We ran r2SCAN on Cu2HgSnSe2Te2 (space group P1) and found that its volume is 27.4 Å³/atom.

When Na2Li2CaBi2 (space group R-3m) is calculated with SCAN+rVV10, the volume is 26.0 Å³/atom.

When Hf2NbSe6 (space group C2/m) is calculated with rev-vdW-DF2, the volume is 24.3 Å³/atom.

We ran rev-vdW-DF2 on V2Pt2Se5Te3 (space group P3m1) (spins ferromagnetic) and found that its volume is 22.6 Å³/atom.

When Sn2Pb2SeTe3 (space group Cmmm) is calculated with MACE-MPA-0 (machine-learned potential), the volume is 32.9 Å³/atom.

When C4H6N4O3S2 (space group P-1) (at 6 GPa) is calculated with rVV10, the volume is 8.8 Å³/atom. In experiments on C4H6N4O3S2 (P-1) at ambient pressure, the volume is 10.81 Å³/atom (100 K, diffraction).

When Zr2AuAl (space group I4/mmm) is calculated with MACE-MPA-0 (machine-learned potential), the volume is 19.1 Å³/atom.

We ran AM05 on TaCu3 (space group Fm-3m) and found that its volume is 12.9 Å³/atom.

When kesterite-type Cu2ZnGeSe4 is calculated with HSE06, the volume is 22.1 Å³/atom. Measurements on Cu2ZnGeSe4 (I-42m) find a volume of 21.73 Å³/atom (diffraction).

When Sc4Ag2TlAl (space group R-3m) is calculated with PET-OMat-S (machine-learned potential), the volume is 21.1 Å³/atom.

When Nb12InAl3 (space group Pmmm) is calculated with r2SCAN, the volume is 17.7 Å³/atom.

When CdH12TeO9 (space group R3) is calculated with r2SCAN, the volume is 9.5 Å³/atom.

We ran PBEsol on Rb3KZn2Pb2 (space group Pm) (-1.5% biaxial strain in the (001) plane) and found that its volume is 37.7 Å³/atom.

We ran r²SCAN+rVV10 on C6H6N2O2Te (space group P-1) and found that its volume is 11.3 Å³/atom.

When Ta2NbW5 (space group Amm2) is calculated with PET-OMAD-S (machine-learned potential), the volume is 16.3 Å³/atom.

We ran PET-OMat-S (machine-learned potential) on Sc4Ag2ZnAl (space group R-3m) and found that its volume is 19.9 Å³/atom.

When Zr4ZnCdS (space group P-1) is calculated with PBEsol, the volume is 19.9 Å³/atom.

When BeZnSeTe (space group Pmm2) is calculated with MACE-MPA-0 (machine-learned potential), the volume is 23.2 Å³/atom.

We ran MACE-MPA-0 (machine-learned potential) on Zr3PdSi3 (space group C2/m) and found that its volume is 17.3 Å³/atom.

We ran r2SCAN on NbMoW5 (space group Cm) (-1.5% biaxial strain in the (001) plane) and found that its volume is 15.9 Å³/atom.

When Ba2LaIrO6 (space group C2/m) (+0.5% biaxial strain in the (001) plane) is calculated with PBEsol, the volume is 15.5 Å³/atom.

When Mo2Se3Te (space group P-1) (P-1 order with 41% unlike pairs) is calculated with rVV10, the volume is 23.1 Å³/atom.

We ran PBE on TaMnP (space group Pnma) and found that its volume is 13.0 Å³/atom.

When NbMn4Co (space group F-43m) is calculated with PET-OMat-S (machine-learned potential), the volume is 12.1 Å³/atom.